Computed values

compound; symmetry; case; theory; remark; result; experiment
zinc-blende MgTe; -; under an applied pressure of 1.5 GPa; HSE06; -; "calculated smallest direct gap 3.437 eV; hole mass (harmonic mean over directions) 0.425 m_e"; MgTe (F-43m) at ambient pressure: band gap = 3.6 eV
CuCl2; P21/c; -; rVV10; -; volume 21 Å³ per atom; CuCl2 (C2/m): volume = 21.92 Å³/atom (diffraction)
Nb₂PdS₄; #12; -; HISS; -; calculated band gap 0.0 eV; -
VPd5Te; P4/mmm; +1.5% uniaxial strain along [001]; HSE06; -; magnetic moment 0.0 μB per atom; -
Sr₂Nb₃O₈; #12; -; PBEsol; doubtful: a missing or small moment may come from starting with too little spin, or none; density of states within about 0.4 eV of the Fermi level 0.298 states/eV per atom; -
TiSnPtS₆; #156; biaxially strained by -0.8% in the (0001) plane; HSE06; -; calculated band gap 1.0 eV; -
SrCaFePbO₆; #216; -; BEEF-vdW; -; volume 14 Å³ per atom; -
Hf₃AlN₂; #71; -; r2SCAN; -; volume 15 Å³ per atom; -